Calculated properties

WPd2Pt3 (space group P2/m) by r2SCAN meta-GGA -> Vzz at the W nucleus 14.3 ×10²¹ V/m², electric field gradient asymmetry η at the tungsten nucleus 0.63, Vzz at the Pd nucleus 5.14 ×10²¹ V/m², electric field gradient asymmetry η at the palladium nucleus 0.42, size of the Pd NMR quadrupolar coupling CQ 82.0 MHz, highest nuclear quadrupole resonance frequency of palladium 23.8 MHz
YNiGa5 (space group P4/mmm) by r2SCAN meta-GGA -> optical reflectivity R at 450 nm 62 %, optical reflectivity R at 550 nm 61 %, optical reflectivity R at 633 nm 58 %, optical reflectivity R at 650 nm 58 %
CaRhSn (space group P-62m) by r2SCAN meta-GGA -> enthalpy of formation -0.68 eV atom⁻¹
Y5Bi3 (space group Pnma) by r²SCAN+rVV10 -> shear elastic modulus 34.5 GPa, Young's modulus of elasticity 87.4 GPa, Poisson's ratio 0.27, D_calc 7.60 g/cm^3, bulk modulus 62.7 GPa, A^U 0.07
Sr4Pt3Cu (space group Pmm2) by r2SCAN meta-GGA -> real permittivity ε′ at 633 nm 2.2, imaginary dielectric function ε2(633 nm) 12
LaCu2Al9 (space group I41/amd) by r2SCAN meta-GGA -> worst-axis ρ0λ 20.4 ×10⁻¹⁶ Ω m²
Ag3AuTe2 (space group Ibam) by HSE06 hybrid DFT -> bandgap calculated with spin–orbit coupling (SOC) 0.00 eV [expt.: Ag3AuTe2 (cubic petzite, I4132): band gap 0.58 eV (powder, 300 K, UV-Vis-NIR diffuse reflectance)]
Co3Ni2Rh (space group Fddd) by r2SCAN meta-GGA -> intraband plasma frequency 5.47 eV, vF,rms 4.06 ×10⁵ m/s, figure of merit ρ0λ 9.16 ×10⁻¹⁶ Ω m², smallest principal plasma frequency 5.32 eV, Drude plasma energy (maximum over directions) 5.56 eV, product of resistivity and electron mean free path along the most favourable axis 8.56 ×10⁻¹⁶ Ω m²
LaAcNi2Sb2 (space group P-3m1) by r2SCAN meta-GGA -> Sb 5p contribution to N(EF) in states per eV per Sb atom 0.12
Ac2AsO2 (space group P-1) by r2SCAN meta-GGA -> average volume per atom 22.8 Å^3/atom
Ni8In2Sb (space group C2/m) by r2SCAN meta-GGA -> D(EF) with spin-orbit interaction 0.82 per eV per atom
ordered Mn2Se2.5S0.5 (space group C2/m) by r2SCAN meta-GGA -> 46 component of the elastic stiffness tensor in Voigt notation -3.4 GPa
PdSnTe3 (space group P21/m) by r²SCAN+rVV10 -> nearest-neighbour bond length d(Pd–Te) 2.70 Å, nearest-neighbour bond length d(Sn–Te) 2.93 Å
K2PtPu3O12 (space group P1) by r2SCAN meta-GGA -> energy above the convex hull 100 meV per atom, E_coh 5.06 eV atom⁻¹, D_calc 6.12 g/cm^3, DFT+SOC formation energy -2.297 eV atom⁻¹
Sm2OSeF2 (space group P63/m) by r2SCAN meta-GGA -> 11 component of the elastic stiffness tensor in Voigt notation 150 GPa, 12 component of the elastic stiffness tensor in Voigt notation 58.0 GPa, 13 component of the elastic stiffness tensor in Voigt notation 59.9 GPa, 33 component of the elastic stiffness tensor in Voigt notation 199 GPa, 44 component of the elastic stiffness tensor in Voigt notation 52.3 GPa
Rb5AgBi2 (space group P63/mmc) by r²SCAN+rVV10 -> Bader partial charge averaged over Rb sites 0.70 e, Bader partial charge averaged over Ag sites -0.55 e, Bader partial charge averaged over Bi sites -1.47 e